DFT results

Al3 Nb1 Ru4 in P4/mmm by HSE06 => elastic constant C33 444.1 GPa, elastic constant C44 101.8 GPa, Poisson's ratio (Hill average) 0.278, longitudinal speed of sound in a polycrystal 6.839 km/s, transverse speed of sound in a polycrystal 3.794 km/s, elastic Debye temperature 525.3 K
Sc2GaAl3 in R-3m by r²SCAN => elastic constant C33 188.6 GPa, elastic constant C44 77.97 GPa, Poisson's ratio (Hill average) 0.185, longitudinal speed of sound in a polycrystal 7.218 km/s, transverse speed of sound in a polycrystal 4.486 km/s, elastic Debye temperature 565.0 K
Co2 Pt1 V3 in P4/mmm, same cell size and shape as V₃Rh₂Pt by HSE06 => elastic constant C33 293.0 GPa, elastic constant C44 31.65 GPa, Poisson's ratio (Hill average) 0.358, longitudinal speed of sound in a polycrystal 4.912 km/s, transverse speed of sound in a polycrystal 2.311 km/s, elastic Debye temperature 326.0 K
Cl6 Cs1 In1 Zn1 in P312 by PBEsol+D3 => elastic constant C33 19.93 GPa, elastic constant C44 7.34 GPa, Poisson's ratio (Hill average) 0.355, longitudinal speed of sound in a polycrystal 3.000 km/s, transverse speed of sound in a polycrystal 1.422 km/s, elastic Debye temperature 152.7 K
Li3CrO3H3 in R3, on the lattice of Li3MoO3H3 by GGA-PBEsol => elastic constant C33 25.50 GPa, elastic constant C44 9.18 GPa, Poisson's ratio (Hill average) 0.208, longitudinal speed of sound in a polycrystal 4.778 km/s, transverse speed of sound in a polycrystal 2.902 km/s, elastic Debye temperature 446.2 K
Hf1 S2 in P3̄m1, same cell size and shape as HfSe₂ by optB88-vdW => elastic constant C33 3.54 GPa, elastic constant C44 3.96 GPa, Poisson's ratio (Hill average) 0.106
Bi1 Pd6 Ta1 in P4/mmm by GGA-PBEsol => elastic constant C33 228.3 GPa, elastic constant C44 40.17 GPa, Poisson's ratio (Hill average) 0.366, longitudinal speed of sound in a polycrystal 4.288 km/s, transverse speed of sound in a polycrystal 1.971 km/s, elastic Debye temperature 262.6 K
Au2 Mo3 in I4/mmm by HSE06 => elastic constant C33 285.4 GPa, elastic constant C44 100.2 GPa, Poisson's ratio (Hill average) 0.323
RbTlSc2S4 in P-6m2 by GGA-PBEsol => elastic constant C33 108.6 GPa, elastic constant C44 31.04 GPa, Poisson's ratio (Hill average) 0.255, longitudinal speed of sound in a polycrystal 4.587 km/s, transverse speed of sound in a polycrystal 2.630 km/s, elastic Debye temperature 306.9 K
VMoP2 in P63/mmc by r²SCAN => elastic constant C33 444.9 GPa, elastic constant C44 207.7 GPa, Poisson's ratio (Hill average) 0.217, longitudinal speed of sound in a polycrystal 7.910 km/s, transverse speed of sound in a polycrystal 4.756 km/s, elastic Debye temperature 652.5 K
Al1 Hf1 Zr1 in P6₃/mmc by r²SCAN => elastic constant C33 202.6 GPa, elastic constant C44 68.03 GPa, Poisson's ratio (Hill average) 0.264, longitudinal speed of sound in a polycrystal 4.911 km/s, transverse speed of sound in a polycrystal 2.780 km/s, elastic Debye temperature 338.2 K
Bi1 Br1 Se1 in P6₃mc by LDA => elastic constant C33 31.52 GPa, elastic constant C44 12.12 GPa, Poisson's ratio (Hill average) 0.279
Ag3 Cu4 Rh1 in I4/mmm by r²SCAN => elastic constant C33 141.0 GPa, elastic constant C44 87.09 GPa, Poisson's ratio (Hill average) 0.404, longitudinal speed of sound in a polycrystal 4.218 km/s, transverse speed of sound in a polycrystal 1.697 km/s, elastic Debye temperature 238.0 K
Br4 Rb2 S1 in I4/mmm by GGA-PBEsol => elastic constant C33 18.95 GPa, elastic constant C44 6.53 GPa, Poisson's ratio (Hill average) 0.255, longitudinal speed of sound in a polycrystal 2.340 km/s, transverse speed of sound in a polycrystal 1.342 km/s, elastic Debye temperature 133.9 K
Re1 V8 in I4/mmm by r²SCAN => elastic constant C33 354.2 GPa, elastic constant C44 39.67 GPa, Poisson's ratio (Hill average) 0.375, longitudinal speed of sound in a polycrystal 5.967 km/s, transverse speed of sound in a polycrystal 2.672 km/s, elastic Debye temperature 378.1 K
Bi2 P2 Ti3 Zr1 in P3m1, same cell size and shape as Hf₃ZrBi₂P₂ by GGA-PBEsol => elastic constant C33 120.8 GPa, elastic constant C44 68.92 GPa, Poisson's ratio (Hill average) 0.221, longitudinal speed of sound in a polycrystal 4.404 km/s, transverse speed of sound in a polycrystal 2.636 km/s, elastic Debye temperature 315.3 K
Ba2 Co1 Li1 N1 in P4/mmm by GGA-PBEsol => elastic constant C33 224.6 GPa, elastic constant C44 18.45 GPa, Poisson's ratio (Hill average) 0.274, longitudinal speed of sound in a polycrystal 4.130 km/s, transverse speed of sound in a polycrystal 2.305 km/s, elastic Debye temperature 267.9 K
Al1 Ni4 Ti2 Zn1 in P3̄m1, same cell size and shape as Hf₂Ni₄ZnAl by HSE06 => elastic constant C33 150.0 GPa, elastic constant C44 2.44 GPa, Poisson's ratio (Hill average) 0.446, longitudinal speed of sound in a polycrystal 4.470 km/s, transverse speed of sound in a polycrystal 1.399 km/s, elastic Debye temperature 195.7 K
K1 Li1 S2 Zn1 in I4̄m2, same cell size and shape as RbLiZnS₂ by GGA-PBEsol => elastic constant C33 44.85 GPa, elastic constant C44 5.48 GPa, Poisson's ratio (Hill average) 0.275
Ga1 Hf4 Ru5 in P4/mmm by r²SCAN => elastic constant C33 409.6 GPa, elastic constant C44 83.04 GPa, Poisson's ratio (Hill average) 0.285, longitudinal speed of sound in a polycrystal 5.174 km/s, transverse speed of sound in a polycrystal 2.837 km/s, elastic Debye temperature 372.1 K
As1 Br1 Se1 in P6₃mc by HSE06+D3 => elastic constant C33 20.68 GPa, elastic constant C44 5.19 GPa, Poisson's ratio (Hill average) 0.258
Ca1 I3 In1 in R3m by GGA-PBEsol => elastic constant C33 19.41 GPa, elastic constant C44 9.50 GPa, Poisson's ratio (Hill average) 0.308, longitudinal speed of sound in a polycrystal 2.383 km/s, transverse speed of sound in a polycrystal 1.255 km/s, elastic Debye temperature 117.0 K
C4 Mo1 V3 in P4/mmm, same cell size and shape as V₃CrC₄ by HSEsol => elastic constant C33 1032 GPa, elastic constant C44 240.4 GPa, Poisson's ratio (Hill average) 0.236, longitudinal speed of sound in a polycrystal 10.98 km/s, transverse speed of sound in a polycrystal 6.449 km/s, elastic Debye temperature 1048 K
Hf3 N4 Y1 in P6₃/mmc by r²SCAN => elastic constant C33 448.9 GPa, elastic constant C44 168.4 GPa, Poisson's ratio (Hill average) 0.225, longitudinal speed of sound in a polycrystal 6.313 km/s, transverse speed of sound in a polycrystal 3.762 km/s, elastic Debye temperature 538.2 K
Cd1 O2 Pb4 S12 Sr4 Zn1 in P4̄ by r²SCAN => elastic constant C33 77.43 GPa, elastic constant C44 15.07 GPa, Poisson's ratio (Hill average) 0.307, longitudinal speed of sound in a polycrystal 3.730 km/s, transverse speed of sound in a polycrystal 1.968 km/s, elastic Debye temperature 220.1 K
Ag1 Cl1 O2 Sr2 in R3̄m by GGA-PBEsol => elastic constant C33 86.70 GPa, elastic constant C44 15.01 GPa, median energy of the optical transitions 7.370 eV, Poisson's ratio (Hill average) 0.349, longitudinal speed of sound in a polycrystal 4.221 km/s, transverse speed of sound in a polycrystal 2.033 km/s
Ag2 Ga1 Pd4 Zn1 in P4/mmm by r²SCAN => elastic constant C33 175.1 GPa, elastic constant C44 73.85 GPa, Poisson's ratio (Hill average) 0.344, longitudinal speed of sound in a polycrystal 4.467 km/s, transverse speed of sound in a polycrystal 2.179 km/s, elastic Debye temperature 295.0 K
Ta₂AlC MAX phase in P6₃/mmc by GGA-PBEsol => elastic constant C33 343.2 GPa, elastic constant C44 162.7 GPa, Poisson's ratio (Hill average) 0.238, longitudinal speed of sound in a polycrystal 5.693 km/s, transverse speed of sound in a polycrystal 3.339 km/s, elastic Debye temperature 456.1 K; vs lab value: Poisson's ratio = 0.2 (211 MAX phase), longitudinal speed of sound = 5350 m/s, or 5.35 km/s (211 MAX phase), transverse speed of sound = 3.25 km/s (211 MAX phase), Debye temperature = 326 K (211 MAX phase, calorimetric)
As1 Li6 P1 in P6̄m2 by r²SCAN => elastic constant C33 99.61 GPa, elastic constant C44 23.72 GPa, Poisson's ratio (Hill average) 0.164, longitudinal speed of sound in a polycrystal 6.469 km/s, transverse speed of sound in a polycrystal 4.101 km/s, elastic Debye temperature 539.0 K
distorted-rutile NbO₂ in I4₁/a by HSE06 => elastic constant C33 409.7 GPa, elastic constant C44 95.34 GPa, Poisson's ratio (Hill average) 0.319, longitudinal speed of sound in a polycrystal 7.950 km/s, transverse speed of sound in a polycrystal 4.096 km/s, elastic Debye temperature 602.8 K; vs lab value: C33 = 388 GPa (295 K, ultrasonic velocities), C44 = 94 GPa (low-temperature phase (distorted rutile), at low temperature), Poisson's ratio = 0.319 (tetragonal, 296 K, Hill average from single-crystal constants, ultrasonic pulse), longitudinal speed of sound = 7.832 km/s (tetragonal, 296 K, Hill average from single-crystal constants, ultrasonic pulse), transverse speed of sound = 4.069 km/s (tetragonal, 298 K, Hill average from single-crystal constants, ultrasonic pulse), Debye temperature = 596 K (low-temperature phase (distorted rutile), from elastic constants)
Mg1 Zr8 in P6/mmm by GGA-PBEsol => elastic constant C33 195.9 GPa, elastic constant C44 36.52 GPa, Poisson's ratio (Hill average) 0.274, longitudinal speed of sound in a polycrystal 5.002 km/s, transverse speed of sound in a polycrystal 2.792 km/s, elastic Debye temperature 330.8 K
Cu1 Mg2 Sc2 in I4/mmm by GGA-PBEsol => elastic constant C33 62.25 GPa, elastic constant C44 53.03 GPa, Poisson's ratio (Hill average) 0.265, longitudinal speed of sound in a polycrystal 5.470 km/s, transverse speed of sound in a polycrystal 3.094 km/s, elastic Debye temperature 375.5 K